{"compound": "ordered Mg0.5Zn0.5O", "space_group": "Pmc2_1", "method": "r2SCAN", "calculated least direct gap [eV]": 2.66, "lab value": "Mg0.5Zn0.5O (alloy, P63mc): band gap 4.5 eV (film)"}
{"compound": "AlGeTe3", "space_group": "P-31m", "method": "HSE06+D3", "calculated least direct gap [eV]": 1.55, "calculated band gap with spin-orbit coupling [eV]": 1.13, "density [g/cm³]": 5.78, "energy above competing phases [meV/atom]": -18}
{"compound": "AgZn2InTe4", "space_group": "I-4", "method": "r2SCAN", "calculated least direct gap [eV]": 0.87}
{"compound": "GeSiSe3", "space_group": "P2_1/c", "method": "HSE06", "calculated least direct gap [eV]": 2.48}
{"compound": "Ag3SnAs7", "space_group": "P2_1/m", "method": "HSE06", "calculated least direct gap [eV]": 0.67}
{"compound": "tetragonal TlInSe2", "space_group": "I4/mcm", "method": "HSE06", "calculated least direct gap [eV]": 1.10, "lab value": "smallest direct gap 1.36 eV (TlSe type, single crystal, forbidden direct transition fit, optical absorption)"}
{"compound": "melilite-type Sr2MgGe2O7", "method": "HSE06", "calculated least direct gap [eV]": 5.58}
{"compound": "Ba4P2O", "space_group": "Pbca", "method": "HSE06", "calculated least direct gap [eV]": 1.72}
{"compound": "Ba5Bi3F", "space_group": "Pnma", "method": "HSE06", "calculated least direct gap [eV]": 1.32}
{"compound": "SrGeO3", "space_group": "P-1", "method": "HSE06", "calculated least direct gap [eV]": 5.45, "lab value": "SrGeO3 (cubic perovskite, Pm-3m): smallest direct gap 3.5 eV"}
{"compound": "SiTeS", "space_group": "C2/m", "method": "HSE06", "calculated least direct gap [eV]": 2.55, "calculated band gap with spin-orbit coupling [eV]": 2.17}
{"compound": "Li8SiO6", "space_group": "P6_3cm", "method": "HSE06", "calculated least direct gap [eV]": 6.46}
{"compound": "EuBr2", "space_group": "Pnnm", "method": "HSE06", "calculated least direct gap [eV]": 3.41, "calculated band gap with spin-orbit coupling [eV]": 3.15}
{"compound": "PdVO4", "space_group": "I4_1md", "method": "HSE06", "calculated least direct gap [eV]": 1.77}
{"compound": "HfV2O6", "space_group": "Pbcn", "method": "HSE06", "calculated least direct gap [eV]": 2.20, "density [g/cm³]": 6.84, "energy above competing phases [meV/atom]": 30}
{"compound": "BaTa2O3(PO4)2", "space_group": "R-3c", "method": "HSE06", "calculated least direct gap [eV]": 4.97, "density [g/cm³]": 5.42, "energy above competing phases [meV/atom]": -7}